When CdY2Ag (P4/mmm) (cell parameters taken from MgY2Ag) is calculated with DFT (r2SCAN), the electronic density of states near the Fermi level (within about 0.2 eV) is 0.743 states/eV per atom and the average Fermi velocity is 3.845 10⁵ m/s.
We ran DFT (PBEsol) on Sc2MnAgC (P4/mmm) and found that its E_form is -0.36 eV per atom.
We ran optB88-vdW on CsIrTe2 (P6_3/mmc) and found that its volume per atom is 31.9 A^3/atom.
When Ga4As3Sb (P-4m2) is calculated with PET-OMAD-S (machine-learned potential), the direction-averaged lattice contribution to the thermal conductivity at 300 K is 18.55 W/m·K, the κ_lat ⊥ c at 300 K is 19.93 W/m·K, the lattice thermal conductivity parallel to c (300 K) is 15.80 W/m·K and the directionally averaged lattice thermal conductivity at 300 K without isotope scattering is 18.84 W/m·K.
When In2O3 (C2/m) is calculated with DFT (r2SCAN) (remark: without LO-TO splitting), the top zone-centre optical mode is 643 cm-1. When In2O3 (cubic bixbyite, Ia-3) is measured, the highest zone-centre phonon is 628 cm⁻¹ (powder, 300 K, Raman scattering).
When ScLa2Y (I-4m2) is calculated with DFT (PBEsol), the volume per atom is 30.6 A^3/atom.
When Ga2NP (Pmn21) is calculated with HISS, the computed VBM–CBM gap is 0.79 eV.
When YScZnAg (F-43m) is calculated with hybrid DFT (HSE06) (remark: doubtful: it includes the strain energy of another functional's geometry), the E_form is -0.34 eV per atom.
When InGaAl3P5 (Imm2) is calculated with hybrid DFT (HSE06), the computed VBM–CBM gap is 2.24 eV.
When LaMo2Si2N (I4/mmm) is calculated with SevenNet-l3i5 (machine-learned potential), the softest optical mode frequency at q = 0 (negative if unstable) is -42.65 cm-1.
When W6PtGa (Pm-3) is calculated with r²SCAN+SOC (remark: doubtful), the electronic density of states near the Fermi level (within about 0.2 eV) is 0.442 states/eV per atom.
We ran DFT (PBEsol) on SnPbSi (P3m1) and found that its bulk modulus is 44 GPa.